First-principles data

In the lab, SrZnO2 (Pnma) shows a band gap of 3.95 eV (nanostructure, optical absorption edge). SrZnO2 (space group R-3m) was studied in SCAN+rVV10, where its computed E_g equals 2.70 eV.
Within HSE06, GaS4Zr2 (space group P2/m, No. 10) is found to have a computed E_g of 0.00 eV.
Within OFR2, PdTi4Zn (space group Cmmm, No. 65) is found to have a computed E_g of 0.00 eV.
As measured, unstrained MoS4W (alloy, P63/mmc) has a band gap of 1.4 eV (photoluminescence at ambient conditions). Within HSE06+D3(BJ), MoS4W (space group P-6m2, No. 187) (+1.5% biaxial strain in the (0001) plane) is found to have a computed E_g of 1.03 eV.
Within HSE06, Sr4Po3S (space group Pm-3m) is found to have a computed E_g of 2.45 eV.
Be4OSe3 (space group P-43m, No. 215) was studied in LDA, where its computed E_g equals 1.46 eV.
Pt2S4Se4TiZr (space group C2/m, No. 12) (on the lattice of Hf2ZrTiS4Se4) was studied in r2SCAN+D3(BJ), where its computed E_g equals 0.26 eV.
HfOZr (space group P3m1, No. 156) (+3.6% shear strain between [0001] and [1-100]) was studied in WC, where its computed E_g equals 0.00 eV.
Within BEEF-vdW, HfN4Ti3 (space group I4/mmm, No. 139) is found to have a computed E_g of 0.00 eV.
Within LDA, Au3RbSi (space group R3m, No. 160) (+1.5% biaxial strain in the (11-20) plane, other dimensions held) is found to have a computed E_g of 0.00 eV.
AlAs2Ga2P (space group I-4m2, No. 119) was studied in LDA, where its computed E_g equals 1.29 eV.
Mg4SeTe3 (space group R3m, No. 160) (-1.6% biaxial strain in the (0001) plane) was studied in HSE06, where its computed E_g equals 2.78 eV.
AuO2Rb (space group Cmcm, No. 63) was studied in DD-RSH-CAM, where its computed E_g equals 5.66 eV.
Bi2O2Te (bismuth oxytelluride) (space group I4/mmm, No. 139) was studied in rMS-RPBEl, where its computed E_g equals 0.00 eV.
CaMoN2 (space group P6_3/mmc, No. 194) was studied in GW (G₀W₀@r2SCAN), where its computed E_g equals 0.51 eV.
Within PBEsol, As2MgSr2 (space group Cmc2_1, No. 36) is found to have a computed E_g of 1.14 eV.
Within optB88-vdW, InMg2Y3 (space group P4/mmm, No. 123) (on the lattice of Y3Ag2In) is found to have a computed E_g of 0.00 eV.
SnGeSi8 (space group R3m) was studied in r²SCAN, where its computed E_g equals 0.17 eV.
Within HSE06+D3(BJ), NbSSe (space group Pm, No. 6) is found to have a computed E_g of 0.00 eV.
AlNaSe2 (space group I4/mcm, No. 140) was studied in HSE06, where its computed E_g equals 3.24 eV.
Experiment gives LiO (P63/mmc) an optical gap of 3.0 eV (powder, 295 K, UV/Vis diffuse reflectance). Within HSE06, LiO (space group P-6m2) is found to have a computed E_g of 3.94 eV.
Within HSE06, B2BaO6Y (space group R-3, No. 148) is found to have a computed E_g of 0.00 eV.
Within HSE06, B4Mo3 (space group Immm, No. 71) (on the lattice of Ta3B4) is found to have a computed E_g of 0.00 eV.
O3PtTe (space group P2_1/m, No. 11) was studied in revM06, where its computed E_g equals 4.53 eV.
Within PBEsol, CdZn3SeTe3 (space group R3m) (at 2 GPa) is found to have a computed E_g of 0.96 eV.
Within DD-r2SCANH, Cl6Cs2LiSb (space group Fm-3m, No. 225) is found to have a computed E_g of 4.94 eV.
As measured, unstrained ZnS0.5Te0.5 (alloy) has a band gap of 2.36 eV. STeZn2 (space group P3m1, No. 156) (+1% uniaxial strain along [11-20]) was studied in GW (G₀W₀@HSE06), where its computed E_g equals 1.72 eV.
BaZnO2 (barium zincate) (space group Cmcm, No. 63) (+3% biaxial strain in the (010) plane) was studied in PBEsol, where its computed E_g equals 2.13 eV.
Within HSE06, Ba3O9PbSn2 (space group P-3m1, No. 164) is found to have a computed E_g of 1.48 eV.
Within mTASK, GaAsO4 (gallium arsenate) (space group C222_1, No. 20) is found to have a computed E_g of 5.80 eV.
Within PBEsol+DMFT, Al2FeRh3 (space group P4/mmm, No. 123) (-1.5% uniaxial strain along [100]) is found to have a computed E_g of 0.00 eV.
InPt3Sb (space group P-6m2, No. 187) was studied in WC, where its computed E_g equals 0.00 eV.